{"formula": "B1 lead selenide", "case": "uniaxial [111] strain of -1%", "xc": "DFT (PBE)", "calculated lowest direct band-gap energy E_dir [eV]": 0.423, "measured": "unstrained PbSe (rocksalt, Fm-3m): smallest direct gap 0.29 eV (300 K)"}
{"formula": "Nb1 O6 Rb2 Ta1", "sg": "Pmm2, no. 25", "xc": "r2SCAN meta-GGA", "lattice constant a [angstrom]": 4.006, "length of lattice vector b [angstrom]": 5.802, "c-axis lattice parameter [angstrom]": 5.827, "ρ [g/cm³]": 6.631, "average nearest-neighbor distance [angstrom]": 2.095, "shortest Nb–X distance (X in the first shell) [angstrom]": 1.879}
{"formula": "YSc2In2N5", "sg": "R-3m", "xc": "MACE-MPA-0+D3(BJ) (machine-learned potential)", "remark": "without LO-TO splitting", "highest Γ-point phonon frequency [cm-1]": 551}
{"formula": "Gd1 Sc1 Si4", "sg": "I-4m2, no. 119", "xc": "DFT (PBEsol)", "ΔE_f [eV/atom]": -0.55}
{"formula": "CuFeSe2 (copper iron selenide)", "sg": "P-42m, no. 111", "xc": "DFT (PBEsol)", "total magnetic moment per atom [Bohr magnetons per atom]": 0.00}
{"formula": "PbZrO3", "sg": "Amm2", "case": "-0.8% biaxial strain in the (001) plane", "xc": "r2SCAN meta-GGA", "mean atomic volume [A^3/atom]": 14.6, "measured": "unstrained PbZrO3 (Amm2): volume 14.36 Å³/atom (diffraction)"}
{"formula": "O6 Pb2 Sn1 Ti1", "sg": "Pmm2, no. 25", "xc": "AM05", "calculated bandgap energy [eV]": 1.87}
{"formula": "Zr2TiCr12Fe", "sg": "P-6m2", "xc": "DFT (PBE)", "total magnetic moment per atom [Bohr magnetons per atom]": 0.03}
{"formula": "O5 Sn1 W1", "sg": "I4mm, no. 107", "xc": "DFT (PBEsol)", "lattice constant a [angstrom]": 5.285, "c-axis lattice parameter [angstrom]": 9.286, "ρ [g/cm³]": 4.898, "average nearest-neighbor distance [angstrom]": 1.853, "shortest Sn–X distance (X in the first shell) [angstrom]": 1.979, "largest Sn–ligand distance in the first coordination shell [angstrom]": 2.003}
{"formula": "Al5P3Sb2", "sg": "R3m", "xc": "DFT (PBEsol)", "remark": "doubtful: the gap is so narrow that the bands may be inverted", "hole conductivity effective mass (directional harmonic mean) [m₀]": 0.249}
{"formula": "Cd1 O6 Sn2 Zn1", "sg": "R3, no. 146", "case": "(10-10) biaxial strain, ε_∥ = +1.5%, ε_⊥ = 0", "xc": "DFT-LDA", "calculated lowest direct band-gap energy E_dir [eV]": 1.268}
{"formula": "Ga4Sb3As", "sg": "Cm", "case": "+2% biaxial strain in the (001) plane", "xc": "DFT (PBE)", "lattice constant a [angstrom]": 16.32, "length of lattice vector b [angstrom]": 4.395, "c-axis lattice parameter [angstrom]": 7.404, "ρ [g/cm³]": 5.126, "average nearest-neighbor distance [angstrom]": 2.616, "shortest Sb–X distance (X in the first shell) [angstrom]": 2.646}
{"formula": "Se6 Sn2 Ti1", "sg": "R-3, no. 148", "xc": "r2SCAN meta-GGA", "DOS near E_F (about ±0.2 eV) [states/eV per atom]": 0.304}
{"formula": "F4 K2 O1 Te1", "sg": "Cmcm, no. 63", "case": "at a pressure of 5 GPa", "xc": "HSE06@PBE", "calculated lowest direct band-gap energy E_dir [eV]": 6.473}
{"formula": "Al1 Lu1 O3", "sg": "P3m1, no. 156", "case": "using the ScLuO3 cell parameters", "xc": "DFT (PBE)", "remark": "without LO-TO splitting", "highest Γ-point phonon frequency [cm-1]": 731}
{"formula": "Mo", "sg": "Im-3m", "xc": "PBE+SOC", "DOS near E_F (about ±0.2 eV) [states/eV per atom]": 0.632, "mean Fermi velocity ⟨v_F⟩ [10⁵ m/s]": 7.753}
{"formula": "α-cristobalite GeO2", "sg": "P41212", "xc": "PW91", "ΔE_f [eV/atom]": -1.59, "measured": "GeO2 (P3121): formation enthalpy -550 kJ/mol (298 K, thermochemical tables)"}
{"formula": "Cd1 S1 Se1 Zn1", "sg": "Cm, no. 8", "xc": "Stillinger-Weber (force field)", "mean atomic volume [A^3/atom]": 23.8}
{"formula": "B2 Ga1 N2 P1", "sg": "P3m1, no. 156", "case": "at a pressure of 10 GPa", "xc": "DFT-LDA", "hole conductivity effective mass (directional harmonic mean) [m₀]": 0.374}
{"formula": "Ga1 N6 Sc5", "sg": "C2/m, no. 12", "xc": "DFT (PBE)", "calculated bandgap energy [eV]": 0.28}
{"formula": "Cd1 S2 Se2 Zn3", "sg": "P3m1, no. 156", "case": "using the MgZn3S2Se2 cell parameters", "xc": "HSE06@PBE", "calculated bandgap energy [eV]": 1.71}
{"formula": "O6 Si2 Zr1", "sg": "C222, no. 21", "case": "at a pressure of 3 GPa", "xc": "DFT (PBEsol)", "remark": "doubtful", "hole conductivity effective mass (directional harmonic mean) [m₀]": 1.877}
{"formula": "Hf1 O6 Sn2 Zr1", "sg": "P4/mmm, no. 123", "xc": "DFT (PBEsol)", "remark": "doubtful", "hole conductivity effective mass (directional harmonic mean) [m₀]": 0.379}
{"formula": "H2 Nb1 O6 Ta1", "sg": "R-3, no. 148", "xc": "MACE-MPA-0 (machine-learned potential)", "ΔE_f [eV/atom]": -2.09}
{"formula": "RuTe2 (ruthenium ditelluride)", "sg": "Pa-3, no. 205", "case": "(001) plane strained biaxially by +3%", "xc": "DFT (PBE)", "minimum optical phonon frequency ω_min at the Γ point (imaginary modes negative) [cm-1]": 92.70}
{"formula": "Fe1 Mg1 O2", "sg": "Pmmm, no. 47", "case": "(001) plane strained biaxially by -0.5%", "xc": "DFT (PBE)", "E_strained − E_unstrained [meV per atom]": 0.493, "average in-plane stress (tensile positive) [GPa]": -1.355}
{"formula": "γ-iron orthosilicate", "sg": "Fd-3m, no. 227", "xc": "WC", "total magnetic moment per atom [Bohr magnetons per atom]": 1.14}
{"formula": "Ge1 Ni2 Si1 Yb1", "sg": "I4mm, no. 107", "case": "applied [100]–[001] shear of +6.75%", "xc": "PET-OMat-S (machine-learned potential)", "E_strained − E_unstrained [meV per atom]": 14.11, "shear stress σ_s [GPa]": 4.351}
{"formula": "Nb1 O5 Ta1", "sg": "Pm, no. 6", "xc": "DFT (PBEsol)", "mean atomic volume [A^3/atom]": 13.8}
{"formula": "Ca1 O2 Zn1", "sg": "R3m, no. 160", "case": "ordering with R3m symmetry, 38% of pairs unlike", "xc": "DFT-LDA", "remark": "doubtful: it includes the strain energy of another functional's geometry", "ΔE_f [eV/atom]": -2.45}
{"formula": "LuIn2Al", "sg": "P4/mmm", "xc": "DFT (PBEsol)", "VRH shear modulus G [GPa]": 37.11, "Young's modulus E in the Hill approximation [GPa]": 94.51, "elastic constant C11 [GPa]": 116.9, "elastic constant C12 [GPa]": 43.85, "elastic constant C13 [GPa]": 47.40, "elastic constant C33 [GPa]": 114.4}
{"formula": "zinc-blende SiGe", "case": "(001) plane strained biaxially by -1%", "xc": "GFN1-xTB (tight binding)", "E_strained − E_unstrained [meV per atom]": 1.701, "average in-plane stress (tensile positive) [GPa]": -1.192}